Computed values

According to DFT (LDA), Ga$_2$BSbP$_2$ [P1] has an alloy formation enthalpy from the Cc parent compounds Ga$_2$BP$_3$ and Ga$_2$BSb$_3$ of 58.46 meV per atom.

According to SCAN, the (100) surface of K2PbPCl [Cmmm] (13.1 Å film) (remark: doubtful: it includes the strain energy of another functional's geometry) has a surface formation energy of 0.11 J m⁻².

According to DFT-PBE, Sn$_3$VO$_8$ [Immm] has a max. atomic spin moment m$_s$ of 0.973 μ_B and an alloy formation enthalpy from the P42/mnm parent compounds VO$_2$ and SnO$_2$ of 39.22 meV per atom.

According to rVV10, 2H-tungsten(IV) telluride [P6$_3$/mmc] has an enthalpy of formation of 0.03 eV atom⁻¹. As measured, WTe2 (Pmn21) has a formation enthalpy of -38 kJ/mol (single crystal, 298.15 K, fluorine combustion calorimetry).

At the DFT-HSE06 level, a neutral cadmium vacancy in H$_2$CdO$_2$ [P-3m1] (30-atom host supercell) shows a computed largest E$_g$ near the Fermi energy of 2.539 eV, a computed HOMO-LUMO energy gap ΔE$_{HL}$ of 0.466 eV, a M$_{tot}$ per cell of 2 μ_B and a max. atomic spin moment m$_s$ of 0.274 μ_B. Experimentally, H2CdO2 (P-3m1) has a band gap of 4.45 eV (nanostructure, 40 nm, optical absorption).

According to WC, a NiAs-type PtSb(10-10) slab [P6$_3$/mmc] (14.6 Å thick film) has a WF of 4.50 eV.

At the HSE06@PBE level, the (11-20) surface of CaZrO3 [P3m1] (3.5 Å film) shows a computed bandgap of 5.20 eV.

According to PET-OMat-S (machine-learned potential), the (11-20) surface of CoAl2 [P-3m1] (6.9 Å film) has a surface formation energy of 1.52 J m⁻².

According to DFT-PBE, a Zn$_2$SrSi$_2$(010) slab [Imm2] (8.9 Å thick film) has a surface formation energy of 0.61 J m⁻².

According to DFT-PBEsol, a neutral gallium-on-aluminum antisite defect (site 1 of 4) in Al$_4$Ga$_4$P$_7$As [P3m1] (48 atoms per supercell, pure elements as reference) (remark: doubtful) has an E$_f$ of 0.36 eV.

According to DFT-PBE, a thin (10-10)-oriented layer of titanium (thickness ≈ 13 Å, Al substituted for the outermost Ti) has a WF of 4.59 eV.

According to DFT-PBEsol, a neutral Al-on-S antisite (next to 1 Al and 3 Ga) in GaAlS3 [P-1] (30-atom cell, from the pure elements) has an E$_f$ of 2.90 eV.

According to DFT-PBEsol, a thin (001)-oriented layer of hafnium disilicide (~9 Å thick) has a lattice parameter along the a axis of 3.659 angstrom, a lattice constant b of 14.39 angstrom, a mean nearest-neighbour distance of 2.521 angstrom and a distance between the outermost atomic planes of 7.528 angstrom.

According to HSE06@PBE, a two-dimensional crystal of cadmium dichloride [R-3m] (3L) has a valence band maximum below the vacuum level of 8.91 eV.

At the DFT-r2SCAN level, an ordered PtGe$_{0.5}$Si$_{0.5}$(100) slab [Pmma] (5.0 Å thick film) shows a surface formation energy of 0.66 J m⁻².

At the PBE+D3(BJ) level, scandium substituting for zirconium in SnZrHfSe$_6$ [P3m1] (sublattice concentration 1/4) (remark: doubtful) shows a M$_{tot}$ per cell of 0.214 μ_B and a max. atomic spin moment m$_s$ of 0.011 μ_B.